DFT results

formula & symmetry & system & method & remark & result & measured \\
\hline
GaBP2 & P-4m2 & - & mBJ & - & harmonic mean of the directional hole effective masses 0.305 m0 & - \\
BN & #187 & - & GFN1-xTB (tight binding) & - & cell volume per atom 9.3 Å^3/atom & BN (F-43m): volume = 5.91 Å³/atom (diffraction) \\
B2 YIr & - & - & PBEsol & - & density of states within about 0.2 eV of the Fermi energy 0.507 states/eV per atom; average v$_{F}$ 4.645 10⁵ m/s & - \\
beta-cristobalite SiO$_{2}$ & #122 & uniaxial strain ∥ [001]: +2%, transverse dimensions constant & TASK & - & harmonic mean of the directional hole effective masses 2.300 m0 & - \\
double perovskite Ba2MgWO6 & Fm-3m & - & GLLB-SC & - & computed minimum direct band gap 5.108 eV & - \\
NaZnAs & #129 & - & HSE06 & - & computed band gap 1.25 eV & - \\
B3AlN4 & P3m1 & - & GW (G0W0 from PBE) & - & computed band gap 5.05 eV & - \\
Pd & - & +2.25% (001) biaxial strain & PET-MAD-S 1.6 (machine-learned potential) & - & E$_{strain}$ 3.683 meV per atom; average in-plane stress (tensile positive) 1.887 GPa & - \\
In & I4/mmm & -2.4% uniaxial strain along [100] & PBEsol & - & density of states within about 0.2 eV of the Fermi energy 0.436 states/eV per atom; average v$_{F}$ 14.99 10⁵ m/s; direction-averaged ω$_{p}$ 10.83 eV; orientation-averaged ρλ product 6.929 10⁻¹⁶ Ω m² & unstrained In (I4/mmm): plasma energy = 10.9 eV (unrestricted Drude plus two-Lorentz fit) \\
MgO & - & at a pressure of 3 GPa & r2SCAN+D4 & - & CBM effective mass 0.37 m0 & - \\
rutile SnO$_{2}$ & #136 & -1.5% (001) biaxial strain & PBEsol+SOC & - & CBM effective mass 0.18 m0 & unstrained SnO2 (P42/mnm): electron mass = 0.3 m_e (density-of-states) \\
Hf$_{3}$WAl$_{2}$C$_{2}$ & #156 & - & PBEsol & without LO-TO splitting & top zone-centre optical mode 649 cm⁻¹ & - \\
LuAuGe & #186 & +4.5% equibiaxial strain in (0001), other strain components zero & PET-OMAD-S (machine-learned potential) & - & E$_{strain}$ 59.93 meV per atom; average in-plane stress (tensile positive) 9.671 GPa & - \\
TaNbMoP$_{3}$ & #174 & - & PBEsol & - & density 8.513 g/cm³; mean NN distance 2.480 angstrom; cell length a 5.654 angstrom; unit-cell edge length c 3.261 angstrom; mean distance d$_{avg}$ of the 6 nearest atoms from the Nb site 2.503 angstrom & - \\
PdAuCu$_{6}$ & #225 & - & EAM (force field) & - & Θ$_{D}$ (elastic) 225.3 K & - \\
TiP & P63/mmc & - & LDA & - & cell volume per atom 14.7 Å^3/atom & - \\